First-principles data

- SrRuO3 in I4/mcm: r2SCAN meta-GGA spin stiffness D 453 meV Å², exchange stiffness parameter 6.0 pJ/m; vs experiment: SrRuO3 (Pnma): spin stiffness 94.2 meV Å² (at 10 K, by inelastic neutron scattering, on coaligned single crystals)